| Compound | Symmetry | System | Functional | Remark | Theoretical smallest direct gap [eV] | experiment |
|---|---|---|---|---|---|---|
| YSc2N3 | I4/mmm | (1 1 0) surface plane, 4.6 Å slab | PBE | - | 0.369 | - |
| B2 cesium chloride | - | (1 1 0) surface plane, 11.5 Å slab | HSE06@PBE | - | 5.649 | bulk CsCl (CsCl type, Pm-3m): band gap = 8.3 eV (mostly low-temperature values) |
| Ge3Si | P3m1 | (11-20) surface, 5.9 Å film, hydrogen-capped | HSE06 | - | 3.062 | - |
| HfTiSe4 | C2/m | - | r²SCAN+D3(BJ) | doubtful: the gap is so narrow that the bands may be crossed or inverted | 0.057 | - |
| SnSSe | P3m1 | 2D sheet, 3-layer | r²SCAN+D3(BJ) | - | 1.368 | - |
| InGa5P6 | Cm | (0 1 0) surface plane, 17.5 Å slab | PBE+D3 | - | 1.465 | - |
| SrCa2F6 | Immm | (1 1 0) surface plane, 13.0 Å slab | HSE06@PBE | - | 8.542 | - |
| Ga2TeSe | P-3m1 | 2D sheet, 2-layer | HSE06@PBE | - | 1.597 | GaTe0.5Se0.5 (alloy, monoclinic, C2/m): band gap = 1.8 eV (nanostructure, photoluminescence) |
| InGa2Al2As5 | Imm2 | (0 1 0) surface plane, 4.0 Å slab | RPBE | - | 1.606 | - |
| TaNO | C2/m | (1 1 0) surface plane, 7.4 Å slab | LDA | - | 2.373 | bulk TaNO (C2/m): smallest direct gap = 2.59 eV (powder, optical) |
| CsSrCl3 | Cmcm | (110) surface, 8.3 Å film | HSE06@PBE | - | 6.107 | - |
| In3GaAlP5 | R3m | - | HSE03 | - | 1.462 | - |
| niobium mononitride | I41md | - | LDA | - | 0.597 | - |
| Ge3Sn | P3m1 | (11-20) surface, 4.2 Å film, hydrogen-capped | PBEsol | - | 2.775 | - |
| Cd3Se2Te | P3m1 | (11-20) surface plane, 6.6 Å slab | HSEsol | - | 2.252 | - |
| Y2CoAgBi2 | R3m | (11-20) surface, 4.6 Å film | PBEsol | doubtful: the gap is so narrow that the bands may be crossed or inverted | 0.127 | - |
| paralaurionite (HPbOCl) | - | 2D sheet, 1 layer thick | LAK | - | 4.066 | - |
| InGaTe2 | R-3m | (11-20) surface, 4.2 Å film | r²SCAN+SOC | - | 0.628 | - |
| GeSiO4 | Cmmm | (100) surface, 6.1 Å film | HSE06@PBE | - | 4.931 | - |
| Ga3PAs2 | Pmn21 | (1 0 0) surface plane, 7.9 Å slab | HSE06@PBE | - | 1.949 | - |
| Pb4SnS4Se | I4mm | - | r²SCAN+rVV10 | - | 0.492 | - |
| NaHFCl | R3m | (11-20) surface plane, 4.1 Å slab | PBE0@PBE | - | 7.440 | - |
| wurtzite cadmium(II) oxide | - | (11-20) surface plane, 5.5 Å slab | PBE+D3 | - | 0.943 | bulk CdO (rocksalt, Fm-3m): smallest direct gap = 2.3 eV (optical band gap) |
| zirconium titanate | Pmn21 | (1 0 0) surface plane, 5.8 Å slab | PBE+U | - | 4.333 | bulk ZrTiO4 (alloy, Pbcn): band gap = 3.65 eV (diffuse reflectance at room temperature) |